DFT results

## BaFe₂O₄ (I422)
GGA-PBE results
average volume per atom: 16 Å³/atom
observed: BaFe2O4 (Cmc21): volume = 15.40 Å³/atom (diffraction)

## orthorhombic LiVO(PO₄)
r²SCAN+U results
average volume per atom: 10 Å³/atom

## La2PdSe4 (Pna21)
r²SCAN+rVV10 results
average volume per atom: 25 Å³/atom

## NdReB₂ (Pnma)
GGA-PBE results
average volume per atom: 14 Å³/atom

## CaFe4Al8 (I4/mmm)
r²SCAN results
average volume per atom: 15 Å³/atom

## half-Heusler ZrNiSn (F4̄3m)
GGA-PBE results
average volume per atom: 19 Å³/atom
observed: volume = 18.91 Å³/atom (diffraction)

## NaTl₂ScBr₆ (Fm3̄m)
r²SCAN+rVV10 results
average volume per atom: 31 Å³/atom

## LuCuSe₂ (P4̄2₁m)
r²SCAN results
average volume per atom: 22 Å³/atom

## AgAu₃I₄ (C2/m)
HSE06+D3 results
average volume per atom: 31 Å³/atom

## Sr₄FeO₅ (Pmmm)
r²SCAN+U results
average volume per atom: 16 Å³/atom

## Pa₃UN₆ (R3)
GGA-PBE results
average volume per atom: 15 Å³/atom

## Ni₂ZrSb (P6₃/mmc)
r²SCAN results
average volume per atom: 16 Å³/atom